Computed values

Formula  Space group  Theory  Volume [Å³ per atom]  lab value
VNiRuGe  I-4m2  r2SCAN meta-GGA  12.7  -
WTe3O12  P-1  r2SCAN meta-GGA  11.8  -
La2RuAl  Cm  r2SCAN meta-GGA  29.6  -
La3Sc7Pt4  C2/m  r2SCAN meta-GGA  23.5  -
Fr2HfTe3O12  R-3m  r2SCAN meta-GGA  15.5  -
Pd8Cu2Ga  C2/m  r2SCAN meta-GGA  14.2  -
La3Rh2Ir  C2/m  r2SCAN meta-GGA  24.9  -
HfZrCo  Ima2  r2SCAN meta-GGA  18.3  -
CrPd3Pt12  P4/mmm  r2SCAN meta-GGA  15.1  -
TaVRuAl  F-43m  r2SCAN meta-GGA  15.0  -
Ho3Ru2Ge3  Cmcm  r2SCAN meta-GGA  19.7  -
β-uranium sesquinitride  -  r2SCAN meta-GGA  13.7  volume = 13.82 Å³/atom (diffraction)
(NH4)2Cd3(SO4)3(OH)2·2H2O  Cmc21  r²SCAN+rVV10  9.6  volume = 9.87 Å³/atom (296 K, diffraction)
Mn5Ga2Si  I4/mmm  r2SCAN meta-GGA  12.8  -
MnIrAsO6  P-31c  r²SCAN+U  10.7  -
Mo2FeCo3  P63/mmc  r2SCAN meta-GGA  12.4  -